Calculated properties

## cobalt nickel silicide Co4NiSi10 in Immm, no. 71, at 4 GPa
DFT-r2SCAN results
average DOS within approximately ±0.4 eV of the Fermi level: 0.265 states/eV per atom

## Ge2STe in P4/mmm, no. 123
DFT-PBE results
average volume per atom: 24 A^3/atom

## SnGe3Si2N8 in Pm, no. 6
DFT-PBE results
distance from germanium to the closest atom in its first coordination shell: 1.848 Å
maximum first-shell bond length around germanium: 1.889 Å

## Ge3Si5C4 in Pm, no. 6
PET-OMAD-S (machine-learned potential) results
average volume per atom: 13 A^3/atom

## Ag3SBr in R3, no. 146
DFT-r2SCAN results
remark: doubtful
orientationally averaged effective hole mass (harmonic average): 2.164 m_0

## aktashite (Cu6Hg3As4S12), under uniaxial strain of +0.5% in the [0001] direction
revPBE+D3(BJ) results
electron effective mass m*: 0.11 m_0

## niobium titanium molybdenum nitride NbTiMoN3 in Amm2, no. 38, +1.6% biaxial strain parallel to (001)
DFT (LDA) results
average DOS within approximately ±0.2 eV of the Fermi level: 0.115 states/eV per atom
elastic strain energy: 12.15 meV per atom
average in-plane stress (σxx + σyy)/2 (tensile > 0): 12.41 GPa

## Ir2Ni2GeSi3 in Pm, no. 6
PW91 results
average DOS within approximately ±0.2 eV of the Fermi level: 0.322 states/eV per atom

## indium gallium phosphide In3GaP4 in P3m1, no. 156, under uniaxial strain of +1% in the [1-100] direction
HSE06@PBE results
calculated smallest valence-to-conduction band gap at the same k-point: 1.044 eV
measured: In0.75Ga0.25P (P63mc): band gap 1.6 eV (nanostructure, 10 K, photoluminescence assigned to band-to-band emission)

## cubic BaSnO3 in Pm-3m, no. 221, under uniaxial strain of -0.5% in the [001] direction
PBE+SOC results
remark: doubtful
orientationally averaged effective hole mass (harmonic average): 0.982 m_0

## Ni5Cu3In4 intermetallic in P3m1, no. 156, under uniaxial strain of -2% in the [0001] direction
DFT-PBEsol results
average DOS within approximately ±0.4 eV of the Fermi level: 0.533 states/eV per atom
elastic strain energy: 3.892 meV per atom
stress along the uniaxial loading direction (positive for tension): -4.575 GPa

## GeC in P3m1, no. 156, -3% biaxial strain parallel to (0001)
DFT-r2SCAN results
unit-cell parameter a: 3.129 Å
unit-cell parameter c: 13.30 Å
density: 6.229 g/cm3
average nearest-neighbor distance ⟨dNN⟩: 1.933 Å
distance from germanium to the closest atom in its first coordination shell: 1.933 Å
maximum first-shell bond length around germanium: 1.976 Å

## lead hafnium titanium oxide Pb3HfTi2O9 in Cmmm, no. 65, at 2 GPa
DFT-PBEsol results
average volume per atom: 13 A^3/atom

## tantalum zirconium silicide TaZrSi2 in R-3m, no. 166, +1% biaxial strain parallel to (0001)
DFT-PBEsol results
lowest ω_opt(Γ) (< 0 if imaginary): 146.9 cm^-1

## magnesium zinc oxide MgZnO2 in R-3m, no. 166, -2.4% biaxial strain parallel to (0001)
PET-OMAD-S (machine-learned potential) results
average volume per atom: 9 A^3/atom

## ruthenium niobium nitride RuNbN2 in P2/m, no. 10
DFT (LDA) results
average volume per atom: 10 A^3/atom

## 3R-CuRhO2, +3.6% biaxial strain parallel to (0001)
PET-OMAD-S (machine-learned potential) results
elastic strain energy: 15.78 meV per atom
average in-plane stress (σxx + σyy)/2 (tensile > 0): 6.261 GPa

## Pb8S2Se3Te3 in Pmm2, no. 25
DFT-PBE results
unit-cell parameter a: 4.451 Å
lattice parameter b: 8.902 Å
unit-cell parameter c: 12.92 Å
density: 7.594 g/cm3
average nearest-neighbor distance ⟨dNN⟩: 2.979 Å
distance from tellurium to the closest atom in its first coordination shell: 3.098 Å

## TiNbO4 in Cmmm
DFT-r2SCAN results
remark: doubtful: it includes the strain energy of another functional's geometry
ΔEf: -3.1 eV/atom

## TaRuIrCo intermetallic in Pmmm, no. 47, under uniaxial strain of +1.2% in the [010] direction
DFT-PBE results
average volume per atom: 14 A^3/atom

## YScGaN3 in Pmmm
PET-MAD-S 1.6+D3(BJ) (machine-learned potential) results
average volume per atom: 12 A^3/atom

## Ga6NP5 in C222
PW91 results
calculated smallest valence-to-conduction band gap at the same k-point: 0.773 eV

## lanthanum lutetium aluminum oxide LaLuAl2O6 in I-42m, no. 121, +0.75% biaxial strain parallel to (001)
DFT-PBE results
average volume per atom: 11 A^3/atom

## tin silicide SnSi3 in R-3m, no. 166
GFN1-xTB (tight binding) results
K0: 82 GPa

## InGaZnO4 in R3m, -1.5% uniaxial strain along [0001], other dimensions held
DFT-PBEsol results
remark: doubtful
orientationally averaged effective hole mass (harmonic average): 1.048 m_0

## hawleyite (CdS)
RPBE results
remark: without LO-TO splitting
highest-frequency Γ mode without LO–TO splitting: 208 cm^-1
measured: CdS (F-43m): highest zone-centre phonon 246 cm⁻¹ (film, 4.1 nm, 100 K, in situ resonant Raman)

## TiMoCoNi in F-43m
DFT-PBE results
ΔEf: 0.0 eV/atom

## scandium gallium aluminum nitride Sc2Ga2Al3N7 in Cm, no. 8, -3.6% biaxial strain parallel to (001)
DFT-PBEsol results
unit-cell parameter a: 9.045 Å
lattice parameter b: 4.147 Å
unit-cell parameter c: 6.868 Å
density: 5.327 g/cm3
average nearest-neighbor distance ⟨dNN⟩: 1.986 Å
distance from scandium to the closest atom in its first coordination shell: 2.074 Å

## cadmium zinc sulfide CdZn5S6 in Cm, no. 8, +2.4% biaxial strain parallel to (100)
PET-OMat-S (machine-learned potential) results
average volume per atom: 22 A^3/atom

## ScCu2 in I4/mmm
MACE-MPA-0 (machine-learned potential) results
ΔEf: -0.3 eV/atom

## manganese cobalt nitride Mn2Co2N in Cmmm, no. 65, under uniaxial strain of +1.5% in the [100] direction
DFT-PBE results
average volume per atom: 11 A^3/atom

## niobium tin sulfide NbSnS4 in P-3m1, no. 164
DFT (LDA) results
average volume per atom: 20 A^3/atom